First-principles data

crystal, space group, functional, result, observed
C12H8BrClN2O4, P-1, r²SCAN+rVV10 shifted to the HSE06 gap, refractive index at long wavelengths 1.82; electronic permittivity 3.30; refractive index at 589 nm 1.88; birefringence at long wavelengths 0.493; birefringence at 589 nm 0.557; Abbe number 17, -
MoYN3, P2_1/m, r²SCAN shifted to the HSE06 gap, refractive index at long wavelengths 2.67; electronic permittivity 7.10; refractive index at 589 nm 2.93; birefringence at long wavelengths 0.186; birefringence at 589 nm 0.274; onset of direct absorption at 1 per μm 2.36 eV, -
C22H24O6S2, P-1, r²SCAN+rVV10 shifted to the HSE06 gap, refractive index at long wavelengths 1.77; electronic permittivity 3.13; refractive index at 589 nm 1.81; birefringence at long wavelengths 0.269; birefringence at 589 nm 0.305; Abbe number 28, -
tetragonal Al2S3, -, r²SCAN shifted to the HSE06 gap, refractive index at long wavelengths 2.36; electronic permittivity 5.58; refractive index at 589 nm 2.45; birefringence at long wavelengths 0.009; birefringence at 589 nm 0.011; onset of direct absorption at 1 per μm 3.95 eV, -
ordered CdSe0.5S0.5, I-42d, r²SCAN+rVV10 shifted to the HSE06 gap, refractive index at long wavelengths 2.39; electronic permittivity 5.73; refractive index at 589 nm 2.64; birefringence at long wavelengths 0.001; birefringence at 589 nm 0.004; onset of direct absorption at 1 per μm 1.83 eV, "CdSe0.5S0.5 (alloy, P63mc): refractive index = 2.35 (film, transmission)"
CaV2O6, Pmn21, r²SCAN shifted to the HSE06 gap, refractive index at long wavelengths 2.05; electronic permittivity 4.19; refractive index at 589 nm 2.11; birefringence at long wavelengths 0.199; birefringence at 589 nm 0.221; Abbe number 22, -
C6H12N10O3, P-1, r²SCAN+rVV10 shifted to the HSE06 gap, refractive index at long wavelengths 1.66; electronic permittivity 2.77; refractive index at 589 nm 1.69; birefringence at long wavelengths 0.299; birefringence at 589 nm 0.321; Abbe number 39, -
C3H6N8O, P2_1/c, r²SCAN+rVV10 shifted to the HSE06 gap, refractive index at long wavelengths 1.76; electronic permittivity 3.10; refractive index at 589 nm 1.81; birefringence at long wavelengths 0.425; birefringence at 589 nm 0.480; Abbe number 21, -
RhRbSeS, R3m, r²SCAN shifted to the HSE06 gap, refractive index at long wavelengths 2.94; electronic permittivity 8.62; refractive index at 589 nm 3.63; birefringence at long wavelengths 0.600; birefringence at 589 nm 0.882; onset of direct absorption at 1 per μm 2.14 eV, -
VMgF5, P2_1/c, r²SCAN+U shifted to the HSE06 gap, refractive index at long wavelengths 1.48; electronic permittivity 2.18; refractive index at 589 nm 1.49; birefringence at long wavelengths 0.050; birefringence at 589 nm 0.052; Abbe number 62, -
Sc2GeTe4, C2/m, r²SCAN+rVV10 shifted to the HSE06 gap, refractive index at long wavelengths 3.74; electronic permittivity 14.0; refractive index at 589 nm 5.28; birefringence at long wavelengths 0.189; birefringence at 589 nm 1.243; onset of direct absorption at 1 per μm 1.27 eV, -
CdRbCsBr4, Ama2, r²SCAN+rVV10 shifted to the HSE06 gap, refractive index at long wavelengths 1.71; electronic permittivity 2.94; refractive index at 589 nm 1.75; birefringence at long wavelengths 0.014; birefringence at 589 nm 0.015; Abbe number 30, -
CoBa2TeO6, C2/m, r²SCAN+U shifted to the HSE06 gap, refractive index at long wavelengths 1.98; electronic permittivity 3.92; refractive index at 589 nm 2.02; birefringence at long wavelengths 0.010; birefringence at 589 nm 0.010; Abbe number 33, -
RbAgS, Cmcm, r²SCAN+rVV10 shifted to the HSE06 gap, refractive index at long wavelengths 2.08; electronic permittivity 4.35; refractive index at 589 nm 2.18; birefringence at long wavelengths 0.229; birefringence at 589 nm 0.271; Abbe number 15, -
TlC6OF5, P-1, r²SCAN+rVV10 shifted to the HSE06 gap, refractive index at long wavelengths 1.79; electronic permittivity 3.22; refractive index at 589 nm 1.84; birefringence at long wavelengths 0.356; birefringence at 589 nm 0.393; Abbe number 23, -
Rb3InS3, C2/m, r²SCAN+rVV10 shifted to the HSE06 gap, refractive index at long wavelengths 1.90; electronic permittivity 3.61; refractive index at 589 nm 1.97; birefringence at long wavelengths 0.071; birefringence at 589 nm 0.085; Abbe number 17, -
C4H8AgNO2S, P212121, r²SCAN+rVV10 shifted to the HSE06 gap, refractive index at long wavelengths 1.77; electronic permittivity 3.13; refractive index at 589 nm 1.80; birefringence at long wavelengths 0.049; birefringence at 589 nm 0.052; Abbe number 40, -
U2BaRb2S7, I4/mmm, r²SCAN+rVV10 shifted to the HSE06 gap, refractive index at long wavelengths 2.43; electronic permittivity 5.91; refractive index at 589 nm 2.85; birefringence at long wavelengths 0.066; birefringence at 589 nm 0.040; onset of direct absorption at 1 per μm 2.25 eV, -
PbBrCl, R-3m, r²SCAN shifted to the HSE06 gap + spin-orbit coupling, refractive index at long wavelengths 2.17; electronic permittivity 4.69; refractive index at 589 nm 2.28; birefringence at long wavelengths 0.124; birefringence at 589 nm 0.146; Abbe number 13, -
C13H10BrNO, P21, r²SCAN+rVV10 shifted to the HSE06 gap, refractive index at long wavelengths 1.95; electronic permittivity 3.79; refractive index at 589 nm 2.07; birefringence at long wavelengths 0.615; birefringence at 589 nm 0.799; Abbe number 8.2, -
C12H15BrN2O2, P2_1/m, r²SCAN+rVV10 shifted to the HSE06 gap, refractive index at long wavelengths 1.75; electronic permittivity 3.07; refractive index at 589 nm 1.79; birefringence at long wavelengths 0.271; birefringence at 589 nm 0.309; Abbe number 30, -
CdBa2S2I2, I4/mmm, r²SCAN+rVV10 shifted to the HSE06 gap, refractive index at long wavelengths 2.20; electronic permittivity 4.83; refractive index at 589 nm 2.30; birefringence at long wavelengths 0.043; birefringence at 589 nm 0.070; onset of direct absorption at 1 per μm 2.82 eV, -
BaCaFeF7, P2/c, r²SCAN+U shifted to the HSE06 gap, refractive index at long wavelengths 1.53; electronic permittivity 2.35; refractive index at 589 nm 1.55; birefringence at long wavelengths 0.016; birefringence at 589 nm 0.017; Abbe number 63, -
IrPSe, P2_13, r²SCAN shifted to the HSE06 gap, refractive index at long wavelengths 3.63; electronic permittivity 13.2; refractive index at 589 nm 4.06; onset of direct absorption at 1 per μm 2.73 eV; computed onset above band gap 0.47 eV; onset of direct absorption at 10 per μm 2.98 eV, -